Computed values

SiO2 in C2/m by hybrid DFT (HSE06) -> calculated minimum direct band gap 8.61 eV; vs measured: SiO2 (P42/mnm): optical gap = 8.75 eV (single crystal, 290 K, optical absorption threshold)